Computed values

## CuAl2-type chromium diantimonide (I4/mcm, #140), neutral Sb-on-Cr antisite defect, supercell of 24 atoms
GGA-PBEsol results
D(E) averaged from about 0.4 eV below to about 0.4 eV above EF: 0.678 states/eV per atom
near-EF spin polarization: 15.88 %
net magnetic moment of the simulation cell (spin only): 11.98 μB
largest local magnetic moment (spin contribution): 2.216 μB

## scandium zinc indium oxide ScZnInO4 (R3m, #160), Sn at the In position, sublattice concentration 1/4
GGA-PBEsol results
remark: doubtful
substitution energy: 0.8 eV

## dibarium nitride (R-3m, #166), (10-11) facet, film thickness 10.1 Å
GGA-PBEsol results
specific surface energy: 0.3 J m⁻²

## Fe2PtPd (Pmmm), (110) surface, 4.3 Å film
EAM (force field) results
specific surface energy: 2.0 J m⁻²

## indium gallium arsenide InGa2As3 (I-4m2, #119)
GGA-PBEsol results
lattice parameter along the a axis: 4.095 Å
c lattice constant: 17.49 Å
density ρ: 5.423 g/cc
mean NN distance: 2.490 Å
mean Ga–neighbor distance (4 nearest neighbors): 2.470 Å

## Zr2CSi (Pmc2_1, #26), (010) facet, film thickness 15.1 Å
optB86b-vdW results
remark: doubtful: it includes the strain energy of another functional's geometry
specific surface energy: 2.2 J m⁻²

## tungsten sulfoselenide (C2/m, #12), nanosheet, layer count 1
PBE+D3(BJ) results
cleaving energy: 0.6 J m⁻²

## gallium aluminum nitride GaAl2N3, film, in (010) orientation,, thickness ≈ 14 Å, indexed as {110} in the underlying cubic cell, Sc substituted for the outermost Al
GGA-PBEsol results
calculated VBM–CBM gap: 1.5 eV

## gallium phosphide (P3m1, #156), +0.75% biaxial strain in the (0001) plane
GGA-PBE results
lattice parameter along the a axis: 3.909 Å
c lattice constant: 6.374 Å

## HfZrCN (R3m), O substituting for C, 1 in 7
DFT-LDA results
remark: doubtful: it includes the strain energy of another functional's geometry
substitution energy: -4.1 eV

## chromium tungsten molybdenum oxide CrWMo2O12 (P1, #1)
HSE results
calculated VBM–CBM gap: 2.3 eV

## SiGe3S4Se4 (P1, #1)
PET-OMAD-S+D3(BJ) (machine-learned potential) results
bulk elastic modulus: 26 GPa

## As (Cmce), sheet, 2 layers
optB88-vdW results
ionization energy: 4.7 eV

## Mn2PdNi (P4/mmm)
PET-OMat-S (machine-learned potential) results
Voigt–Reuss–Hill shear modulus: 47.92 GPa
Young's modulus (Voigt–Reuss–Hill average): 128.2 GPa
C11: 177.2 GPa
C12: 79.21 GPa
C13: 132.6 GPa
C33: 175.1 GPa

## hafnium titanium carbide HfTi2C3 (P-3m1, #164), neutral interstitial O atom, supercell of 24 atoms
PBEsol+U results
D(E) averaged from about 0.4 eV below to about 0.4 eV above EF: 0.159 states/eV per atom

## Ga4Te2SeS (P3m1), Si substituting for Ga (site 1 of 4), 1 in 16
PBE+D3(BJ) results
lattice parameter along the a axis: 3.899 Å
c lattice constant: 16.00 Å
average distance from the impurity site to the 4 nearest atoms: 2.541 Å
atomic volume change ΔΩ/Ω0: -0.372 %

## yttrium scandium indium nitride YScInN3 (P3m1, #156)
GGA-PBE results
lattice parameter along the a axis: 3.357 Å
c lattice constant: 8.045 Å

## ordered PbS0.5Se0.5 (P4/mmm, #123), (110) facet, film thickness 9.0 Å
HSE06@PBE results
ionization energy: 4.6 eV

## indium gallium telluride In2GaTe3 (Immm, #71), (100) facet, film thickness 6.5 Å
GGA-PBE results
specific surface energy: 0.3 J m⁻²

## Al2GaSb2As (Imm2, #44), (100) facet, film thickness 10.7 Å
GGA-PBE results
calculated direct gap Eg,dir: 1.069 eV

## tantalum niobium tungsten selenide TaNbW2Se8 (P-6m2, #187), neutral Ta interstitial, supercell of 36 atoms
PBE+D3(BJ) results
D(E) averaged from about 0.4 eV below to about 0.4 eV above EF: 0.397 states/eV per atom

## ordered W0.5Mo0.5Se2 (P-6m2, #187), neutral W-on-Se antisite defect (next to 3 Mo), supercell of 24 atoms
HSEsol results
calculated max. energy gap near EF: 0.450 eV
calculated HOMO-LUMO energy gap ΔEHL: 0.194 eV
net magnetic moment of the simulation cell (spin only): 2 μB
largest local magnetic moment (spin contribution): 1.071 μB
lab value: W0.5Mo0.5Se2 (monolayer, P63/mmc): optical gap 1.57 eV (monolayer, 300 K, photoluminescence)

## D023 zirconium trialuminide (I4/mmm, #139), (100) facet, film thickness 6.0 Å
GGA-PBEsol results
specific surface energy: 1.9 J m⁻²

## CdBaAsF (P4/nmm, #129)
DFT-LDA results
lattice parameter along the a axis: 4.333 Å
c lattice constant: 9.246 Å
lab value: a = 4.401 Å (powder)

## platinum ditelluride (P-3m1, #164)
r²SCAN+D3(BJ) results
cell volume per atom: 25 Å³ per atom
lab value: volume 24.43 Å³/atom (diffraction)

## ordered Sc0.5In0.5N (C2, #5)
GGA-PBE results
cell volume per atom: 12 Å³ per atom

## gallium aluminum arsenide Ga2AlAs3 (Pm, #6)
r²SCAN+D3(BJ) results
conduction-band effective mass: 0.08 mₑ

## FeNi (R-3m)
GGA-PBE results
net spin moment: 1.6 μB/atom
lab value: Fe0.5Ni0.5 (alloy, Fm-3m): saturation moment per atom 1.56 μB (single crystal, 300 K, disordered, volume magnetization)

## hafnium tungsten chromium nitride HfW2CrN2 (P4mm, #99)
DFT-LDA results
D(E) averaged from about 0.2 eV below to about 0.2 eV above EF: 0.351 states/eV per atom
Voigt–Reuss–Hill shear modulus: 169.1 GPa
Young's modulus (Voigt–Reuss–Hill average): 434.3 GPa
C11: 558.3 GPa
C12: 291.1 GPa
C13: 192.7 GPa

## Hf6C5N (C2/m, #12)
PET-OMAD-S (machine-learned potential) results
ΔHf: -1.2 eV per atom

## zirconium vanadium sulfide ZrVS4 (Pc, #7)
PBEsol+U results
largest local magnetic moment (spin contribution): 1.563 μB

## α-PbO2-type tin dioxide (Pbcn, #60), (100) facet, film thickness 9.6 Å
GGA-PBE results
ionization energy: 7.9 eV
lab value: SnO2 (P42/mnm): ionisation energy 7.9 eV